hexagonal niobium phosphide (NbP) in P-6m2, no. 187 by GGA-PBEsol => phonon-limited resistivity at 300 K 25.0 μΩ cm; vs observed: NbP (I41md): resistivity 73 μΩ cm (300 K)
cubic B4As3N in P-43m, no. 215 by DFT-LDA => bulk modulus 178 GPa
cubic Ba in Im-3m, no. 229, at a pressure of 6 GPa by DFT-LDA => volume 36.8 Å³/atom; vs observed: Ba (Im-3m) at ambient pressure: volume 63.44 Å³/atom (300 K, diffraction)
cubic KCaF3 by r²SCAN => density 2.608 g/cm³, mean distance to the nearest neighbour 2.396 Å, lattice constant a 4.426 Å, mean distance from the K site to its 12 nearest neighbours 3.130 Å; vs observed: KCaF3 (Pnma): density 2.67 g/cm³ (single crystal, laser host, lightly Yb-doped)